Q: What does vdW-DF3-opt1 give for tantalum tetrafluoride (space group I4/mmm) (-1% equibiaxial strain in (001))?
A: The density of states within about 0.2 eV of the Fermi level is 0.576 states/eV per atom, the energy relative to the unstrained cell is 2.934 meV/atom and the mean in-plane stress, positive in tension is -3.732 GPa.

Task: estimate the HLE17 result for BaSeBr (space group Immm) (ε_[010] = -4.5%, uniaxial).
Answer: calculated smallest direct gap 2.151 eV

Task: estimate the DFT (r2SCAN) result for HfCuZn2 (space group F-43m).
Answer: density 10.38 g/cm³, mean distance to the nearest neighbour 2.685 Å, lattice constant a 6.201 Å and mean distance from the Cu site to its 8 nearest neighbours 2.685 Å

Task: estimate the optB86b-vdW result for In2Al2NSb3 (space group R3m) (remark: doubtful: it includes the strain energy of another functional's geometry).
Answer: formation energy 0.1 eV per atom

Q: What does SevenNet-0 (machine-learned potential) give for MgZn3Se2Te2 (space group P3m1) (-2.4% equibiaxial strain in (0001))?
A: The volume is 27 Å³ per atom.

Task: estimate the PBEsol+DMFT result for NbMoN (space group P4/nmm).
Answer: largest lasting moment of a d shell in the paramagnet 0.063 μB, largest instantaneous moment of a d shell 1.724 μB and mass enhancement of the quasiparticles 1.099

Q: What does DFT-PBEsol give for Ga2Al4P3Sb3 (space group P3m1)?
A: The shear modulus (Hill average) is 32.82 GPa, the Young's modulus (Hill average) is 83.98 GPa, the elastic constant C11 is 107.3 GPa, the elastic constant C12 is 43.08 GPa, the elastic constant C13 is 32.78 GPa and the elastic constant C33 is 140.8 GPa.

Task: estimate the vdW-DF-cx result for CuNi2Sn (space group P4/mmm).
Answer: density of states within about 0.4 eV of the Fermi level 0.512 states/eV per atom

Q: What does PET-OMat-S (machine-learned potential) give for Hf6CuAg5 (space group Cmm2) (remark: without LO-TO splitting)?
A: The highest zone-center phonon frequency is 165 cm⁻¹.

Task: estimate the PET-OMat-S (machine-learned potential) result for V2Zn5Fe (space group C222) (cell parameters taken from V2AlZn5).
Answer: lowest optical phonon at the zone centre (negative if imaginary) 61.54 cm⁻¹

Task: estimate the MACE-MPA-0+D3(BJ) (machine-learned potential) result for InGaTe3 (space group Cmc21).
Answer: formation energy -0.3 eV per atom

Task: estimate the DFT-PBEsol result for 2H-silver indium oxide (space group P63/mmc).
Answer: volume 15 Å³ per atom
When AgInO2 (R-3m) is measured, the volume is 14.63 Å³/atom (diffraction).

Task: estimate the SCAN result for Cs2PtH6 (space group Fm-3m).
Answer: calculated smallest direct gap 4.288 eV

Task: estimate the DFT (r2SCAN) result for Li2GeTe3 (space group Imm2).
Answer: volume 30 Å³ per atom

Task: estimate the HSE06+D3 result for Sr2TeBr2 (space group R-3m) (+1.5% uniaxial strain along [0001]).
Answer: mean transverse strain -0.199 %

Task: estimate the MS-B86bl result for Sr2MnO2F2 (space group I4/mmm) (remark: not the ground state; doubtful: it includes the strain energy of another functional's geometry).
Answer: formation energy -2.8 eV per atom